Calculated properties

Formula; Space group; System; Functional; Remark; Result; measured
Se; R3̄m; external pressure of 1 GPa; PBE+D3(BJ); -; mean atomic volume 21.4 Å^3/atom; Se (P21/c) at ambient pressure: volume 30.28 Å³/atom (diffraction)
Zr₂Nb₃C₂N₃; I4mm; ε_biax = +1.5% in the (100) plane; DFT-r2SCAN; -; mean atomic volume 11.9 Å^3/atom; -
IrCo4Si10; I4/mmm; -; MACE-MPA-0 (machine-learned potential); without LO-TO splitting; highest-frequency Γ mode without LO–TO splitting 368 cm^-1; -
ordered Cd₀.₇₅Zn₀.₂₅Se; P3m1; -; GLLB-SC; -; average electron effective mass 0.10 mₑ; -
W₂MoN₃; Imm2; Imm2 configuration, 50% heteroatomic pairs; optB86b-vdW; -; average DOS within approximately ±0.4 eV of the Fermi level 0.543 states/eV per atom; -
Ge₂BiSbTe₅; R3m; ε_biax = -0.5% in the (0001) plane; DFT (LDA); -; mean atomic volume 29.3 Å^3/atom; -
theta-Al2Cu; I4/mcm; +1% biaxial strain in the (001) plane; EAM (force field); -; "E_strain 1.941 meV/atom; mean in-plane stress (negative in compression) 2.091 GPa"; -
YScInN₃; P3m1; -; DFT-PBEsol; -; calculated E_g^dir 1.976 eV; -
ordered Hf₀.₅Ti₁.₅N; Pmn2₁; ε_biax = +2.4% in the (001) plane; DFT-r2SCAN; -; "first-shell Ti bond distance (max.) 2.129 Å; lattice strain perpendicular to the (001) planes -2.234 %"; -
ordered Si₀.₆₂₅Ge₀.₃₇₅; P4̄3m; ε_biax = -2.4% in the (111) plane; revPBE; -; hole eff. mass (directional harmonic avg.) 0.187 mₑ; -
delafossite CuRhO₂; -; ε_biax = +3% in the (0001) plane; DFT-PBEsol; -; "lattice parameter a 3.163 Å; cell parameter along the c axis 16.55 Å; calculated density 6.896 g/cc; mean NN distance 1.878 Å; d_min(Rh–first shell) 2.053 Å; first-shell Rh bond distance (max.) 2.053 Å"; unstrained CuRhO2 (R-3m): a = 3.075, c = 17.165 Å (diffraction)
α-Ga₄GeO₈; -; external pressure of 6 GPa; DFT-PBE; -; average electron effective mass 0.26 mₑ; -
tetragonal LaOF; P4/nmm; -; HSE06@PBE; -; calculated VBM–CBM gap 6.77 eV; -
ordered Sn₀.₁Ge₀.₉; Imm2; -; DFT-PBE; doubtful; average DOS within approximately ±0.2 eV of the Fermi level 0.027 states/eV per atom; -
19H-SiC; P3m1; ε_biax = +3% in the (0001) plane; HSE06@PBE; -; calculated E_g^dir 4.053 eV; unstrained SiC (3C, F-43m): smallest direct gap 6.0 eV (298 K)
perovskite YCrO₃; -; ε_biax = -2% in the (100) plane; DFT-PBE; not the ground state; magnetic moment per atom 0.60 μB per atom; -
Ga₃Li; Pm3̄m; ε_biax = -1.6% in the (111) plane; DFT (LDA); -; lowest zone-center optical phonon frequency (negative if imaginary) 95.08 cm^-1; -
Ag₂GeS₃; Cmc2₁; -; DFT (LDA); -; hole eff. mass (directional harmonic avg.) 0.903 mₑ; -
InGa₄N₄Sb; R3m; -; LAK; -; average DOS within approximately ±0.2 eV of the Fermi level 0.093 states/eV per atom; -
ZrSn₃Se₅Te₃; P3m1; -; rev-vdW-DF2; -; mean atomic volume 28.1 Å^3/atom; -
Cu₃Fe₃SSe₅; P3m1; -; rev-vdW-DF2; -; "lattice parameter a 3.826 Å; cell parameter along the c axis 18.14 Å; calculated density 5.671 g/cc; mean NN distance 2.333 Å; d_min(Se–first shell) 2.331 Å; first-shell Se bond distance (max.) 2.564 Å"; -
BN; -; nanosheet, biaxial in-plane strain ε = +0.75%; Tersoff (force field); -; lowest zone-center optical phonon frequency (negative if imaginary) 887.3 cm^-1; -
TlAl₂CSb; P4mm; -; DFT (LDA); -; average DOS within approximately ±0.2 eV of the Fermi level 0.403 states/eV per atom; -
ordered AlAs₀.₅Sb₀.₅; P4̄m2; -; SevenNet-l3i5 (machine-learned potential); -; bulk modulus B_0 58 GPa; -